K2Tl2Se3S (Fmm2) was studied in PET-OMAD-S (machine-learned potential), where its mean atomic volume equals 27.7 Å3/atom.
Within HSE06 hybrid DFT, In$_4$BiSb$_3$ (P$\bar{4}$3m, no. 215) is found to have a mean atomic volume of 35.9 Å3/atom.
Within rigid-ion Morse (force field), BaZnO$_2$ (Cmcm, no. 63) ((001) in-plane biaxial strain of -0.5%) is found to have a mean atomic volume of 15.4 Å3/atom. In the lab, unstrained BaZnO2 (P3121) shows a volume of 16.84 Å³/atom (diffraction).
Within r2SCAN meta-GGA, CdZnS2 (R3m) (-0.8% uniaxial strain along [0001]) is found to have a mean atomic volume of 22.3 Å3/atom.